DFT results

compound & symmetry & system & theory & remark & result & experiment \\
\hline
Au2SnSb & P-6m2 & - & OFR2 & - & density of states within about 0.2 eV of the Fermi level 0.420 states/eV per atom & - \\
MgZnSe2 & Pmm2 & - & r²SCAN & - & energy relative to the I-42d order 4.337 meV/atom & - \\
Na2HCl & P4/mmm & - & PBEsol+D3 & - & calculated smallest direct gap 3.791 eV & - \\
Al3Pd2Sc & P6/mmm & - & PBEsol & - & density of states within about 0.2 eV of the Fermi level 0.431 states/eV per atom; shear modulus (Hill average) 71.42 GPa; Young's modulus (Hill average) 180.5 GPa; elastic constant C11 202.8 GPa; elastic constant C12 74.49 GPa; elastic constant C13 79.93 GPa & - \\
C6H12Cl2HgN4Te3 & P-1 & - & BEEF-vdW & - & calculated band gap 1.69 eV & - \\
In2ZnZr3 & P4/mmm & - & SG4 & - & elastic constant C33 151.1 GPa; elastic constant C44 81.91 GPa; Poisson's ratio (Hill average) 0.289; longitudinal speed of sound in a polycrystal 4.745 km/s; transverse speed of sound in a polycrystal 2.585 km/s; elastic Debye temperature 315.5 K & - \\
Al4Ga2AsSb5 & P3m1 & - & PET-OMAD-S (machine-learned potential) & - & bulk modulus 52 GPa & - \\
GaCoF6 & R-3 & on the lattice of CrCoF6 & PBEsol & - & largest spin moment on one atom 3.088 μB & - \\
tetragonal platinum monosulfide & - & (001) biaxial strain, ε = +0.75% & GFN1-xTB (tight binding) & doubtful: it relaxed to a cell whose proportions differ from the given one's by over 8% & volume 18.8 Å³ per atom & unstrained PtS (P42/mmc): volume 18.36 Å³/atom (diffraction) \\
Ga2Mg3O6 & R3m & in the Mg3In2O6 lattice & HSE06 & - & mean distance to the nearest neighbour 2.037 Å; mean distance from the Ga site to its first shell of neighbours 2.094 Å & - \\
Fe2Co3PdNi2 & Cmmm & - & r²SCAN & - & formation energy -0.06 eV per atom & - \\
CCl2OS & P2_1/c & - & r2SCAN+D3(BJ) & - & volume 21.4 Å³ per atom & volume 22.16 Å³/atom (130 K, diffraction) \\
KSrSb & P4/nmm & - & AM05 & doubtful & hole mass (harmonic mean over directions) 0.943 m_e & - \\
ordered Ba0.5Ca0.5Pb2 & Pnma & (010) biaxial strain, ε = +4.5% & r²SCAN & - & calculated band gap 0.00 eV & - \\
Pd2Fe & Pnma & - & EAM (force field) & - & lowest optical phonon at the zone centre (negative if imaginary) 57.10 cm⁻¹ & - \\
RhKCs2Cl6 & Fm-3m & in the Cs2AgRhCl6 lattice & r²SCAN & - & onset of strong absorption (10 per μm) 3.828 eV; reflectance at 589 nm 11.13 %; refractive index at 589 nm 2.002; extinction coefficient at 589 nm 0.000; refractive index at 193 nm 1.253; extinction coefficient at 193 nm 0.098 & - \\
MoTa3N2 & P3m1 & (0001) biaxial strain, ε = +3% & r²SCAN & - & volume 13.4 Å³ per atom & - \\
Au4Hf & I4/mmm & - & PBEsol+SOC & - & density of states within about 0.2 eV of the Fermi level 0.354 states/eV per atom & - \\
ZnCdMg2O4 & Pm & uniaxially strained by +1.6% along [100], zero transverse strain & r²SCAN & - & calculated smallest direct gap 1.910 eV & - \\
Al3CuAs2Se2 & P-4m2 & - & r²SCAN & - & lattice constant a 3.973 Å; lattice constant c 11.26 Å; density 4.223 g/cm³; mean distance to the nearest neighbour 2.431 Å & - \\
cubic hafnium(IV) nitride & I-43d & uniaxially strained by +2.4% along [111], zero transverse strain & MGGAC & - & electron effective mass 0.42 electron masses & - \\
Sr6In2O & Fm-3m & +1% uniaxial strain along [111], other dimensions held & LDA & - & density of states within about 0.2 eV of the Fermi level 1.236 states/eV per atom & - \\
C14H24N2NiO15P4 & C2/c & +2% biaxial strain in the (001) plane, other dimensions held & rVV10 & - & magnetic moment 0.03 μB per atom & - \\
In4SiS3 & Cmmm & - & LDA & - & density of states within about 0.4 eV of the Fermi level 0.299 states/eV per atom & - \\